{"compound": "B2 CoFe", "space_group": "Pm-3m", "system": "-0.8% uniaxial strain along [001]", "measured": "unstrained CoFe (Pm-3m): volume = 11.66 Å³/atom (diffraction)", "method": "EAM (force field)", "volume [Å^3/atom]": 11.4}
{"compound": "USi3", "space_group": "#221", "method": "r2SCAN-L", "electronic DOS in a window of about ±0.2 eV centered on the Fermi energy [states/eV per atom]": 0.761, "avg. Fermi velocity v_F [10⁵ m/s]": 4.032}
{"compound": "Zr2Ta2CN3", "space_group": "Imm2", "method": "r2SCAN-L", "electronic DOS in a window of about ±0.2 eV centered on the Fermi energy [states/eV per atom]": 0.458}
{"compound": "PbF2", "space_group": "#129", "measured": "PbF2 (CaF2 type, Fm-3m): band gap = 5.0 eV (approximate)", "method": "HSE06", "calculated E_g^dir [eV]": 5.416}
{"compound": "Fe2Si", "space_group": "#189", "system": "at 1.5 GPa", "method": "PBEsol", "magnetization M [μB per atom]": 1.16}
{"compound": "Al2Au2C3", "space_group": "#160", "system": "at 1.5 GPa", "method": "PBEsol", "calculated bandgap [eV]": 0.00}
{"compound": "Ta3Hf3GeSi2", "space_group": "#189", "method": "LDA", "electronic DOS in a window of about ±0.2 eV centered on the Fermi energy [states/eV per atom]": 0.897}
{"compound": "Cr3Si-type V3Ge", "system": "+1.5% uniaxial strain along [110]", "method": "PET-OMAD-S (machine-learned potential)", "ΔE vs. the undeformed cell [meV/atom]": 1.579, "uniaxial normal stress (compression negative) [GPa]": 2.610}
{"compound": "Sc3S", "space_group": "#63", "system": "-1.5% uniaxial strain along [010]", "method": "r²SCAN", "electronic DOS in a window of about ±0.2 eV centered on the Fermi energy [states/eV per atom]": 0.920, "ΔE vs. the undeformed cell [meV/atom]": 1.753, "uniaxial normal stress (compression negative) [GPa]": -1.480}
{"compound": "Ni3CoGeSi3", "space_group": "#146", "system": "-1.5% biaxial strain in the (0001) plane", "method": "HSE06", "electronic DOS in a window of about ±0.2 eV centered on the Fermi energy [states/eV per atom]": 0.191, "ΔE vs. the undeformed cell [meV/atom]": 5.370, "average in-plane stress (tensile positive) [GPa]": -4.948}
{"compound": "Zr2Ni3Cu3", "space_group": "R32", "method": "EAM (force field)", "elastic stiffness c11 [GPa]": 158.0, "elastic stiffness c12 [GPa]": 118.0, "elastic stiffness c13 [GPa]": 102.0, "elastic stiffness c33 [GPa]": 183.6, "elastic stiffness c44 [GPa]": 38.15}
{"compound": "Zn4HgS3Se2", "space_group": "#44", "system": "+2.4% biaxial strain in the (100) plane", "method": "HSE06", "lattice parameter a [Å]": 3.904, "lattice constant b [Å]": 4.068, "c lattice constant [Å]": 28.99, "mass per unit volume [g/cm³]": 5.167, "mean nearest-neighbor separation [Å]": 2.432, "d_min(Zn–first shell) [Å]": 2.375}
{"compound": "Cu3TaS3Te", "space_group": "R3m", "system": "+2% uniaxial strain along [1-100]", "method": "HSE06", "c lattice constant [Å]": 9.382, "mass per unit volume [g/cm³]": 5.359, "mean nearest-neighbor separation [Å]": 2.354, "d_min(Te–first shell) [Å]": 2.631, "average strain perpendicular to the loading direction [%]": -0.433}
{"compound": "chalcopyrite GaAgS2", "measured": "volume = 21.30 Å³/atom (diffraction)", "method": "r²SCAN", "volume [Å^3/atom]": 21.5}
{"compound": "Sn2Cu2Ag4SOTe6", "space_group": "#8", "method": "r²SCAN", "average Cu-site bond length (first coordination sphere) [Å]": 2.447}
{"compound": "MgGeZn2O4", "space_group": "#121", "method": "TM", "remark": "doubtful: it includes the strain energy of another functional's geometry", "formation energy [eV/atom]": -1.52}
{"compound": "ReUB3", "space_group": "#194", "method": "r2SCAN+SOC", "electronic DOS in a window of about ±0.2 eV centered on the Fermi energy [states/eV per atom]": 0.802}
{"compound": "Ga3AlP2As2", "space_group": "#160", "method": "B3LYP", "calculated E_g^dir [eV]": 2.292}
{"compound": "Ba2TlVO6", "space_group": "R-3", "method": "PET-OMAD-S (machine-learned potential)", "softest optical mode frequency at q = 0 (negative if unstable) [1/cm]": 32.32}
{"compound": "LiHfCoGe", "space_group": "F-43m", "method": "MACE-MPA-0 (machine-learned potential)", "polycrystalline longitudinal sound velocity [km s⁻¹]": 5.305, "polycrystalline transverse sound velocity [km s⁻¹]": 2.980, "Debye temperature derived from elastic moduli [K]": 415.7}
{"compound": "Y2O", "space_group": "#164", "method": "HSE06", "calculated bandgap [eV]": 0.00}
{"compound": "SnGa2GeSb2Te8", "space_group": "#6", "method": "r2SCAN+rVV10", "electronic DOS in a window of about ±0.4 eV centered on the Fermi energy [states/eV per atom]": 0.258}
{"compound": "SrBaCs2Te2F2", "space_group": "#99", "system": "at 1.5 GPa", "method": "HSE06", "dilatation ΔV/V [%]": -5.337}
{"compound": "Pt4In", "space_group": "Imma", "method": "r2SCAN+rVV10", "formation energy [eV/atom]": -0.29}
{"compound": "Sn2CuAu7Ag", "space_group": "#8", "system": "-0.75% uniaxial strain along [100]", "method": "HSEsol", "calculated bandgap [eV]": 0.00}
{"compound": "Al3Pd4La2Si", "space_group": "#115", "method": "PBEsol", "softest optical mode frequency at q = 0 (negative if unstable) [1/cm]": 64.51}
{"compound": "MnBa2O3", "space_group": "#164", "system": "at 8 GPa", "method": "LDA+U", "magnetization M [μB per atom]": 0.83}
{"compound": "Ag2BiNaCl6", "space_group": "#146", "system": "at 6 GPa", "method": "PBEsol", "remark": "doubtful", "directionally averaged hole effective mass (harmonic mean) [m_e]": 3.500}
{"compound": "ZnBeSe2", "space_group": "#26", "method": "rSCAN", "directionally averaged hole effective mass (harmonic mean) [m_e]": 0.443}
{"compound": "InRhFeHf", "space_group": "#131", "method": "PBEsol", "electronic DOS in a window of about ±0.4 eV centered on the Fermi energy [states/eV per atom]": 0.558, "energy relative to the ordered F-43m structure [meV/atom]": -0.675}
{"compound": "CoIr2W", "space_group": "#40", "method": "rVV10+SOC", "electronic DOS in a window of about ±0.2 eV centered on the Fermi energy [states/eV per atom]": 0.696, "highest spin magnetic moment among all atomic sites [μB]": 0.516, "magnitude of the largest atomic orbital magnetic moment [μB]": 0.026}
{"compound": "AgCl4", "space_group": "#12", "method": "rev-vdW-DF2", "remark": "doubtful", "electronic DOS in a window of about ±0.2 eV centered on the Fermi energy [states/eV per atom]": 0.570}